Simulation summary

r2SCAN+U gives a (120)-oriented surface of ZnNi₉O₁₀ (P1̄) a ΔE_H* (anion site) of 1.02 eV.
Measurements on SrSi2 (I41/amd) find a formation enthalpy of -120.9 kJ/mol (298 K, Knudsen effusion mass spectrometry and weight loss). r2SCAN+rVV10 predicts that SrSi₂ (Pnma) has a formation energy of -0.40 eV atom⁻¹.
r²SCAN predicts that Nb6AlSn (Pm-3) (remark: the magnetic order is undecided) has a net magnetization of 0.16 μB per atom.
r²SCAN gives Cu₂ZnSiS₄ (Pmn2₁) a DOS effective mass of electrons m_de of 0.27 m_e, a m*_DOS,h of 1.38 m_e, a minimum energy separation to the next conduction band for states near the CBM of 0.35 eV, an electron effective mass in the lightest direction of 0.21 m_e, an effective electron mass m_n* in the direction of largest mass of 0.36 m_e and a splitting between the spin-up and spin-down conduction band minima of 0.00 eV.
r2SCANh predicts that B₁₆BiAs₈P₇ (I4̄) has a cell volume per atom of 13.0 A^3/atom.
the study of a defect (r2SCAN+rVV10, along one configuration coordinate) predicts that Bi_Te in Mg₃HgTe₄ (P4̄3m) has a full width at half height of the defect luminescence band at 300 K of 0.33 eV and a Huang–Rhys parameter S of the defect center of 14.2.
r²SCAN gives Y₄OSe₃ (I4/mmm) a cell volume per atom of 21.9 A^3/atom.
r2SCAN+rVV10 predicts that Sc₃Te (Cmcm) has an elongation of the equilibrium crystal shape of 1.03, an equilibrium crystal shape (ECS) flatness of 1.07, an area fraction of the dominant facet family in the Wulff shape of 36 %, an area-averaged γ of the equilibrium crystal shape (ECS) of 1.14 J/m², a formation energy at a particle size of 5 nm of -0.479 eV atom⁻¹ and an equilibrium morphology sphericity of 0.95.
Experimentally, Li2ZnSnS4 (Pc) has a band gap of 2.87 eV (powder, diffuse reflectance). Experimentally, Li2ZnSnS4 (phase not stated) has a band gap of 2.87 eV and a density of 3.173 g/cm³ (calculated from X-ray cell). HSE06+D3 gives Li₂ZnSnS₄ (I4̄2m) a calculated E_g (direct) of 3.10 eV, a bandgap calculated with spin–orbit coupling (SOC) of 3.07 eV, a calculated density of 3.37 g/cc and a ΔE vs. competing phases of 12 meV atom⁻¹.
HSE06 gives Li₆Nb₂O₇ (C2/c) a cell volume per atom of 9.5 A^3/atom.
HSE06+D3 predicts that Li₂SrSnTe₄ (I4̄2m) has a calculated band gap of 1.09 eV.
the study of a defect (r2SCAN, against HSE06's band edges) gives Sᵢ in B₄C (Cm) a defect formation energy (DFE) with E_F at the center of the band gap, under defect-favoring growth conditions of 7.66 eV and an interstitial E_f at E_F = E_g/2 (elemental chemical potential) of 6.43 eV.
the study of a defect in DD-RSH-CAM (with r2SCAN+rVV10's lattice and size correction) predicts that Sᵢ in CsDy₅S₈ (C2/m) (remark: 4f levels left out) has a donor ionisation energy E_C − E_D calculated with DD-RSH-CAM of 2.43 eV, an acceptor charge transition level (CTL) of the defect above E_V in DD-RSH-CAM of 2.75 eV and a depth of the deepest CTL from the closest band edge (DD-RSH-CAM functional) of 1.20 eV.
the study of a defect in DD-RSH-CAM (with r2SCAN's lattice and size correction) gives Rb_Ba in BaTi₅O₁₁ (P2₁/c) a donor ionisation energy E_C − E_D calculated with DD-RSH-CAM of 3.44 eV, an acceptor charge transition level (CTL) of the defect above E_V in DD-RSH-CAM of 2.09 eV and a depth of the deepest CTL from the closest band edge (DD-RSH-CAM functional) of 2.09 eV.
HSE06 predicts that In₂GeSe₄ (C2/m) has a p-type Fermi surface complexity factor calculated with the HSE06 hybrid functional of 4.1, a smallest eigenvalue of the HSE06 hole effective mass tensor of 0.22 m_e, a HSE06 hole effective mass along the heaviest direction of 1.96 m_e, a smallest HSE06-calculated vertical energy distance from the hole band to the next band near the VB edge of 0.94 eV, an assured HSE06 complexity factor for holes of 1.6 and an assured valence-band density of states effective mass at the HSE06 level of 0.56 m_e.
r²SCAN gives TbNi₄B (P6/mmm) a calculated density of 9.22 g/cc, a ΔE vs. competing phases of -23 meV atom⁻¹ and a density of states at the Fermi level of 0.37 per eV per atom.